First-principles data

Q: What does GGA-PBEsol give for Zr₃C₂ (space group #164) (biaxially strained by +0.75% in the (11-20) plane)?
A: The average volume per atom is 15.4 Å3/atom.

Measurements on WSe2 (P63/mmc) find a volume of 20.26 Å³/atom (diffraction).
Task: estimate the PET-OMat-S (machine-learned potential) result for WSe2 (space group P42/mnm).
Answer: average volume per atom 21.9 Å3/atom

When CdO (Fm-3m) is measured, the volume is 12.95 Å³/atom (diffraction).
Task: estimate the rev-vdW-DF2 result for CdO (space group #225).
Answer: average volume per atom 13.2 Å3/atom

Task: estimate the r²SCAN result for RbMgH2F (space group P4/mmm).
Answer: average volume per atom 13.6 Å3/atom

Task: estimate the HSE result for YZrSb (space group I4/mmm).
Answer: average volume per atom 25.2 Å3/atom

Task: estimate the BEEF-vdW result for Sr₂Sb₂O₂S₃ (space group #12) (biaxially strained by -1.2% in the (001) plane).
Answer: average volume per atom 22.4 Å3/atom

Task: estimate the r²SCAN result for ordered Cd₀.₅Hg₀.₅Se (space group #8) (biaxially strained by -0.75% in the (001) plane).
Answer: average volume per atom 29.1 Å3/atom

Q: What does DFT-LDA give for Mo₄AlGeC₂ (space group #187)?
A: The average volume per atom is 12.9 Å3/atom.

In experiments on unstrained Pt (Fm-3m), the volume is 15.09 Å³/atom (diffraction).
Q: What does HSE give for Pt (space group Fm-3m) (+1% biaxial strain in the (110) plane)?
A: The average volume per atom is 15.2 Å3/atom.

Task: estimate the vdW-DF-cx result for Ta₂Nb (space group #139).
Answer: average volume per atom 17.7 Å3/atom

Task: estimate the r²SCAN result for ordered In₀.₅Al₀.₅N (space group #156) (biaxially strained by +0.5% in the (11-20) plane).
Answer: average volume per atom 13.0 Å3/atom

Task: estimate the r²SCAN result for Li2InScSe3S (space group P1).
Answer: average volume per atom 25.5 Å3/atom

Task: estimate the MACE-MPA-0 (machine-learned potential) result for Ba₅Sb₂OTe (space group #123).
Answer: average volume per atom 39.4 Å3/atom

Task: estimate the PET-OMat-S (machine-learned potential) result for HfSi₂C₃ (space group #44).
Answer: average volume per atom 12.2 Å3/atom

Q: What does optB88-vdW give for ScTiMo₄ (space group #216)?
A: The average volume per atom is 17.4 Å3/atom.

Task: estimate the EAM (force field) result for Mo2Ag2Cu (space group I4mm) (+0.8% uniaxial strain along [001]) (remark: doubtful: it relaxed to a cell whose proportions differ from the given one's by over 8%).
Answer: average volume per atom 16.5 Å3/atom

Task: estimate the r²SCAN result for Cs₂PbBr₂At₂ (space group #139) (at a pressure of 1.5 GPa).
Answer: average volume per atom 45.4 Å3/atom

Task: estimate the optB88-vdW result for RbKMgCl₄ (space group #107).
Answer: average volume per atom 28.3 Å3/atom

Q: What does HISS give for Zn2Sn2As3Sb (space group C2) (-1.6% biaxial strain in the (001) plane)?
A: The average volume per atom is 25.9 Å3/atom.

Task: estimate the HSE result for W₆RuCo (space group #200).
Answer: average volume per atom 14.9 Å3/atom

Task: estimate the GFN1-xTB (tight binding) result for ordered Mo₀.₅W₀.₅Se₂ (space group #187) (remark: doubtful: it relaxed to a cell whose proportions differ from the given one's by over 8%).
Answer: average volume per atom 19.3 Å3/atom

Q: What does GGA-PBEsol give for Ti₃VW₂Rh₃Ga₃ (space group #44) (remark: not the ground state)?
A: The average volume per atom is 14.4 Å3/atom.

Task: estimate the PET-MAD-S 1.6 (machine-learned potential) result for ordered Mg₀.₃₇₅Cd₀.₆₂₅S (space group #160).
Answer: average volume per atom 24.3 Å3/atom

Task: estimate the r2SCAN+SOC result for MoAl (space group #63).
Answer: average volume per atom 15.1 Å3/atom

Q: What does MACE-MPA-0 (machine-learned potential) give for TiTaMo₃ (space group #42)?
A: The average volume per atom is 16.3 Å3/atom.

Q: What does HSEsol give for TiV2MoN4 (space group P3m1)?
A: The average volume per atom is 8.8 Å3/atom.

Task: estimate the MACE-MPA-0 (machine-learned potential) result for TiRu₇ (space group #225).
Answer: average volume per atom 14.2 Å3/atom

Q: What does N12 give for Sb₃Al₂P₃As₂ (space group #44)?
A: The average volume per atom is 25.1 Å3/atom.

Task: estimate the SCAN+rVV10 result for Pb₂In₂O₅ (space group #123).
Answer: average volume per atom 15.4 Å3/atom

As measured, unstrained ZrS (P4/nmm) has a volume of 19.88 Å³/atom (diffraction).
Task: estimate the DFT-LDA result for ZrS (space group #129) (biaxially strained by +1% in the (001) plane).
Answer: average volume per atom 17.2 Å3/atom

Q: What does GGA-PBEsol give for Ga2Al2N3Sb (space group C2)?
A: The average volume per atom is 14.2 Å3/atom.

Task: estimate the PET-OMAD-S (machine-learned potential) result for Nb₂AlC (space group #166).
Answer: average volume per atom 14.5 Å3/atom